First-principles data

orthorhombic Ca1 In2 O4 (Cmcm, no. 63), biaxially strained by +1.5% in the (100) plane by BLYP → volume 14.1 Å³/atom
tetragonal Ca1 Sr2 Zn3 (P4/mmm, no. 123) by DFT (PBEsol) → lowest optical phonon at the zone centre (negative if imaginary) 67.43 cm⁻¹, resistivity from phonons at 300 K (in the basal plane) 22.52 μΩ cm, resistivity from phonons at 300 K (along c) 29.42 μΩ cm, electron-phonon coupling constant λ 0.399, electrons' mean free path at 300 K 6.577 nm
hexagonal C1 V1 Zr2 (P-6m2, no. 187) by HISS → calculated band gap 0.00 eV
tetragonal Cu4 Pt1 (I4/m, no. 87) by PET-OMat-S (machine-learned potential) → elastic constant C44 70.00 GPa, Poisson's ratio (Hill average) 0.363, longitudinal speed of sound in a polycrystal 4.390 km/s, transverse speed of sound in a polycrystal 2.037 km/s, elastic Debye temperature 292.9 K
SrAg3Ga2 (P6/mmm) by DFT-LDA → volume 19.7 Å³/atom
tetragonal Ba1 Cd2 Pt1 Si1 (I4mm, no. 107) by HSE06 hybrid DFT → volume 23.9 Å³/atom
tetragonal Nb1 Ru1 (P4/nmm, no. 129) by DFT (PBEsol) → resistivity times mean free path, ρλ (in the basal plane) 7.272 10⁻¹⁶ Ω m², resistivity times mean free path, ρλ (along c) 16.92 10⁻¹⁶ Ω m²
rhombohedral Co1 Pt1 (R-3m, no. 166) by optB86b-vdW → density of states within about 0.2 eV of the Fermi level 1.036 states/eV per atom, mean Fermi velocity 3.758 10⁵ m/s, spin polarisation near the Fermi level -51.59 %, largest spin moment on one atom 1.808 μB [experimental value: Co1 Pt1 (CuAuI type, P4/mmm): ordered moment 1.6 μB (for Co, atomically ordered)]
FeRu3Ga12 (Amm2), +3.6% biaxial strain in the (001) plane, other dimensions held by HSE06 hybrid DFT → calculated band gap 0.83 eV
hexagonal O2 Rb1 Sc1 (P63/mmc, no. 194) by CAM-B3LYP → volume 14.7 Å³/atom [experimental value: volume 14.63 Å³/atom (diffraction)]
cubic Mo1 Ru1 Ti1 V1 (F-43m, no. 216) by optB88-vdW → calculated band gap 0.00 eV
Pt3TeS2Se3 (Cm), -3% uniaxial strain along [010], other dimensions held by vdW-DF-cx → density of states within about 0.2 eV of the Fermi level 0.159 states/eV per atom
tetragonal Cl1 Gd1 Te1 (P4/nmm, no. 129) by r2SCAN meta-GGA → magnetic moment 2.33 μB/atom
MgZn3O4 (Cmcm) by DFT (PBEsol) → volume 12.3 Å³/atom
rhombohedral F6 Na8 S1 (R-3, no. 148), lattice fixed to that of Ag8SF6 by HSE06 hybrid DFT → lowest optical phonon at the zone centre (negative if imaginary) 61.77 cm⁻¹
rhombohedral Ge1 Mg3 Rh3 (R-3m, no. 166) by mBEEF → density of states within about 0.2 eV of the Fermi level 0.164 states/eV per atom
tetragonal Ca1 Rh2 Si1 Zn1 (I4mm, no. 107), pressurized to 5 GPa by rMS-RPBEl → density of states within about 0.2 eV of the Fermi level 0.204 states/eV per atom
In4Al4NAs7 (R3m), at 3 GPa by r2SCAN meta-GGA → calculated band gap 0.00 eV
LiNiP (P4/nmm) by DFT (PBEsol) → volume 13.0 Å³/atom
tetragonal As1 Br1 Ca1 Mg1 (P4/nmm, no. 129) by optB88-vdW → volume 25.2 Å³/atom
trigonal C4 Ge1 Sn1 (P3m1, no. 156) by DFT-LDA → formation energy 1.05 eV/atom
tetragonal Ba1 Cl1 La1 O2 (P4mm, no. 99) by r2SCAN meta-GGA (remark: without LO-TO splitting) → highest zone-center phonon 394 cm-1
orthorhombic Cu1 V1 Zr1 (Imma, no. 74), lattice fixed to that of ZrVIr by DFT (PBEsol) → density of states within about 0.2 eV of the Fermi level 1.574 states/eV per atom, spin polarisation near the Fermi level -3.87 %, largest spin moment on one atom 0.318 μB, Drude plasma energy (mean over directions) 3.283 eV, resistivity times mean free path, ρλ (mean over directions) 10.18 10⁻¹⁶ Ω m²
face-centered cubic Au, +3% biaxial strain parallel to (111), zero out-of-plane strain by r2SCAN+rVV10 → resistivity times mean free path, ρλ (in the basal plane) 8.815 10⁻¹⁶ Ω m², resistivity times mean free path, ρλ (along c) 8.721 10⁻¹⁶ Ω m², energy relative to the unstrained cell 27.91 meV/atom, mean in-plane stress, positive in tension 7.961 GPa